Calculated properties

[DFT-PBEsol] tetragonal WHg2MgN4 (I-42m) (remark: doubtful: the gap is so narrow that the bands may be inverted): reciprocal of the direction-averaged inverse hole effective mass = 3.738 m_0
[PET-MAD-S 1.6+D3(BJ) (machine-learned potential)] delafossite silver aluminium oxide (R-3m), ε_biax = +0.8% in the (0001) plane: cell volume per atom = 11.0 Å3/atom [lab value: unstrained AgAlO2 (P63/mmc): volume 11.09 Å³/atom (diffraction)]
[PET-OMAD-S (machine-learned potential)] CaCdC2N4 (R-3m), 2 + 2 superlattice: E_form = -0.46 eV/atom
[r2SCAN+rVV10] hexagonal Pt2Ge (P63/mmc): computed energy gap = 0.00 eV
[PBEsol+DMFT] cubic PtCo3N (Pm-3m), ε_biax = -1% in the (001) plane: max. long-lived d moment (PM state) = 0.866 Bohr magnetons, largest instantaneous d-shell magnetic moment = 1.641 Bohr magnetons, ratio of the quasiparticle effective mass to the band mass = 2.346
[DFT-r2SCAN] hexagonal CuGdO2 (P63/mmc), ε_biax = -3% in the (0001) plane (remark: without LO-TO splitting): highest Γ-point phonon frequency = 730 cm-1
[DFT-PBEsol] Ca2SiTe4 (I-42m): reciprocal of the direction-averaged inverse hole effective mass = 1.028 m_0
[DFT-r2SCAN] rhombohedral AlGa6P3Sb4 (R3m), with the lattice vectors of Ga6AlP3As4: N(E) within ~0.4 eV of EF = 0.046 states/eV per atom
[revTPSS] tetragonal Hg4SSe2Te (P4/mmm): N(E) within ~0.2 eV of EF = 0.522 states/eV per atom
[PET-OMat-S+D3(BJ) (machine-learned potential)] In3B2As5 (Imm2): Debye temperature from elastic constants = 304.3 K
[DFT-HSE06] rhombohedral ZnHg2MgSe4 (R3m): cell volume per atom = 27.0 Å3/atom
[DFT (LDA)] triclinic SbAs2P9 (P1) (remark: doubtful: it includes the strain energy of another functional's geometry): enthalpy of mixing ΔH_mix from the Pm end members AsP3 and SbP3 = 4.719 meV atom⁻¹
[MS-PBEl] orthorhombic Ni4CoMn (Pmmm): N(E) within ~0.4 eV of EF = 0.823 states/eV per atom, spin polarization P close to the Fermi level = -45.66 %, largest on-site spin moment = 3.529 Bohr magnetons
[r2SCAN+D4] triclinic Zn3MgCd2S2Se4 (P1): reciprocal of the direction-averaged inverse hole effective mass = 0.351 m_0, enthalpy of mixing ΔH_mix from the Imm2 end members CdZn2SSe2 and CdMg2SSe2 = 5.132 meV atom⁻¹
[DFT-r2SCAN] Ti3Mn (Immm), at 4.5 GPa: N(E) within ~0.2 eV of EF = 0.720 states/eV per atom, mean Fermi speed = 3.119 10⁵ m/s
[DFT-PBEsol] triclinic In6AsP3Sb2 (P1): wavenumber of the lowest-lying optical phonon at the Brillouin zone centre (negative if imaginary) = 40.19 cm-1